Simulation summary

1. trigonal Cd6Zn2Se5Te3 (space group P3m1, trigonal): PET-OMAD-S (machine-learned potential) cell volume per atom 29 Å3/atom
2. tetragonal Na2SnBrI3 (space group I4mm, tetragonal), at a pressure of 6 GPa: N12 cell volume per atom 33 Å3/atom
3. tetragonal CaRhC (space group P4_2/mmc, tetragonal): SevenNet-l3i5 (machine-learned potential) (remark: doubtful: it relaxed to a cell whose proportions differ from the given one's by over 8%) cell volume per atom 18 Å3/atom
4. La3FeInS7 (space group P63): PET-OMat-S (machine-learned potential) (remark: not the ground state) cell volume per atom 24 Å3/atom [measured: volume = 23.27 Å³/atom (173 K, diffraction)]
5. NbNi2Al3 (space group P4/mmm): HSE06 cell volume per atom 13 Å3/atom
6. orthorhombic MoCrRuB2 (space group Pnnm, orthorhombic): PBE cell volume per atom 10 Å3/atom
7. Y2Sc2O (space group P4/mmm), at 8 GPa: r2SCAN cell volume per atom 20 Å3/atom
8. orthorhombic PbCuPt2O6 (space group Cmmm, orthorhombic): MACE-MPA-0 (machine-learned potential) cell volume per atom 13 Å3/atom
9. orthorhombic CoPd (space group Pnma, orthorhombic): r2SCAN cell volume per atom 13 Å3/atom
10. orthorhombic carbon dioxide (space group Pbcn, orthorhombic), ε_biax = -1.5% in the (100) plane: rVV10 cell volume per atom 14 Å3/atom [measured: unstrained CO2 (Pa-3): volume = 14.82 Å³/atom (150 K, diffraction)]
11. Ta3Zr2CN4 (space group P3m1): LDA cell volume per atom 11 Å3/atom
12. KMgBi (space group P4/nmm): PET-OMAD-S+D3(BJ) (machine-learned potential) cell volume per atom 31 Å3/atom
13. cubic Cs2TlAlCl6 (space group Fm-3m, cubic): PBEsol cell volume per atom 30 Å3/atom
14. tetragonal PdNi2Zn (space group P4/mmm, tetragonal): r2SCAN cell volume per atom 12 Å3/atom
15. AuCu3-type USn3: CHGNet 0.3.0 (machine-learned potential) (remark: not the ground state) cell volume per atom 25 Å3/atom [measured: volume = 24.75 Å³/atom (diffraction)]
16. trigonal ScNb3C2P2 (space group P3m1, trigonal): vdW-DF3-opt1 cell volume per atom 14 Å3/atom